Simulation summary

When ScAlN₂ (Pmc2₁, no. 26) (+1.5% axial strain along [010] at fixed cross-section) is calculated with hybrid DFT (HSE06), the calculated direct band gap is 3.300 eV.
We ran r2SCAN0 on B₂NP (Pmn2₁, no. 31) (-1.5% uniaxial strain parallel to [010]) and found that its calculated direct band gap is 2.484 eV.
We ran DFT (r2SCAN) on Zn₆HgS₆Se (R3m, no. 160) and found that its calculated direct band gap is 1.322 eV.
When BeZn₂Se₃ (P3m1, no. 156) (in the BeZn₂S₃ lattice) is calculated with hybrid DFT (HSE06), the calculated direct band gap is 3.749 eV.
We ran DFT (LDA) on Mg2AsN3 (Cmc21) (on the lattice of Mg2SbN3) and found that its calculated direct band gap is 2.366 eV.
We ran evGW0@PBEsol on Sr₃La₂O₅Te (P4/mmm, no. 123) and found that its calculated direct band gap is 2.235 eV and its median optical transition energy E_med is 7.285 eV.
We ran rSCAN on GeSi₃ (P4̄m2, no. 115) (biaxial ε∥ = +1.5%, (001) plane) and found that its calculated direct band gap is 0.668 eV.
When LiYSe2 (P4/mmm) is calculated with evGW@r2SCAN, the calculated direct band gap is 1.822 eV.
We ran HSE06+D3 on Bi2OS2 (P4/nmm) and found that its calculated direct band gap is 1.230 eV. Experiment gives Bi2OS2 (P4/nmm) a band gap of 0.99 eV (tetragonal layered, CeOBiS2 type, powder, diffuse reflectance).
We ran DD-PBE0 on In3AlP4 (R3m) (+0.75% shear strain between [11-20] and [0001]) and found that its calculated direct band gap is 1.735 eV. As measured, In3AlP4 (alloy, P63mc) has a band gap of 2.05 eV (nanostructure, 300 K, cathodoluminescence).
We ran SOGGA11 on CdInGaSe₂Te₂ (C2, no. 5) and found that its calculated direct band gap is 1.805 eV.
When corundum-type In₂S₃ (biaxial ε∥ = -2%, (112̄0) plane) is calculated with hybrid DFT (HSE06), the calculated direct band gap is 1.787 eV, the E_strain is 6.825 meV/atom and the average in-plane normal stress (+ tensile, − compressive) is -2.519 GPa. Measurements on unstrained In2S3 (β, tetragonal, spinel type, I41/amd) find a smallest direct gap of 2.03 eV.
When chalcopyrite CuAlTe₂ (under biaxial strain of +3% in the (100) plane, other dimensions fixed) is calculated with DFT (LDA), the calculated direct band gap is 0.721 eV. Experimentally, unstrained CuAlTe2 (I-42d) has a band gap of 2.06 eV.
When Ca6SnO8 (Fm-3m) (on the lattice of Cd6SnO8) is calculated with LDA+U, the calculated direct band gap is 3.371 eV.
When InNbO₄ (Pnc2, no. 30) is calculated with DFT (LDA), the calculated direct band gap is 3.292 eV.
When Ga2S2Se (Cc) (-2% biaxial strain in the (001) plane) is calculated with hybrid DFT (HSE06), the calculated direct band gap is 2.779 eV, the E_strain is 3.787 meV/atom and the average in-plane normal stress (+ tensile, − compressive) is -1.374 GPa.